cadmium tin telluride CdSn3Te4 (Pm-3m) by r2SCAN meta-GGA -> ΘD (elastic) 216.1 K
indium sulfide In2S (R-3m), neutral indium vacancy defect (Vac_In) (3-fold site), 24-atom supercell by DFT-LDA -> N(E) within ~0.4 eV of EF 0.328 states/eV per atom
beryllium zinc mercury telluride BeZn3HgTe5 (P1) by r2SCAN meta-GGA -> mh* (harmonic average over directions) 0.230 mₑ, mixing enthalpy with respect to I-4 BeZn4Te5 and I-4 BeHg4Te5 3.519 meV/atom
intermetallic Ba2SnBi2 (Immm), (001) surface, 10.2 Å thick by r2SCAN meta-GGA -> work function φ 1.39 eV
ZrTiSn2Se8 (P3m1) by HSE06+D3(BJ) -> calculated width of the largest electronic gap close to EF 0.770 eV, calculated highest occupied to lowest unoccupied eigenvalue gap 0.770 eV
ScInAl6N8 (C2/m), neutral O interstitial, 32-atom cell by r2SCAN meta-GGA -> largest displacement magnitude among host-lattice atoms 0.554 Å
inverse perovskite Ba3SiO, neutral copper in an interstitial position (Cu_i), 40-atom supercell by B1WC -> calculated width of the largest electronic gap close to EF 0.346 eV, total spin magnetic moment of the cell 1 μ_B, maximum local spin moment 0.014 μ_B [measured: undoped Ba3SiO (orthorhombic inverse perovskite, Pnma): band gap = 0.62 eV (ceramic, 300 K, diffuse reflectance)]
Ti3MoCo2, (101) film, about 9 Å thick ({310} on the underlying cubic axes), with Ru for the outermost Co by DFT (PBEsol) -> work function φ 4.09 eV
vanadium manganese bromide V2MnBr6 (C2/m), nanosheet, layer number N = 1 by SOGGA (remark: not the ground state; doubtful: the gap is so narrow that the bands may be inverted) -> effective mass of electrons 1.37 mₑ
intermetallic Pt4Cu3Al3 (P3m1) by r2SCAN+SOC -> N(E) within ~0.2 eV of EF 0.370 states/eV per atom
D03 Mg3Y (Fm-3m), neutral yttrium vacancy defect (Vac_Y), supercell of 32 atoms, under yttrium-rich conditions by TPSS (remark: doubtful: it includes the strain energy of another functional's geometry) -> E_form 0.69 eV
lead iron niobium oxide Pb2FeNbO6 (I4/mmm), tin substituting for lead (Sn_Pb), site fraction 1/6 by HSE06 hybrid DFT (remark: not the ground state) -> total spin magnetic moment of the cell 15 μ_B, maximum local spin moment 4.186 μ_B